Simulation summary

Experimentally, InTe (I4/mcm) has a band gap of 0.22 eV (polycrystal, optical absorption). According to HSE06@PBE, InTe [R3m] has a calculated band gap of 0.66 eV.
According to LDA, FeOCl-type TiNBr has a calculated band gap of 0.46 eV.
According to PBE0, zincblende HfC has a calculated band gap of 1.55 eV.
When ZnF2 (P42/mnm) is measured, the band gap is 7.0 eV. According to PBE0@PBE, ZnF₂ [P6₂22] has a calculated band gap of 7.50 eV.
According to r²SCAN, Al₃InGa₂N₆ [P3m1] (on the lattice of Sc3InGa2N6) has a calculated band gap of 1.15 eV.
At the GGA-PBE level, TiNiSi [F-43m] shows a calculated band gap of 0.76 eV.
At the GGA-PBE level, Ga₂AlAs₂Sb [Cm] (remark: doubtful: the gap is so narrow that the bands may be crossed or inverted) shows a calculated band gap of 0.12 eV.
According to HSE06, FeB₂ [Pnma] (-2% biaxial strain in the (010) plane) has a calculated band gap of 1.16 eV.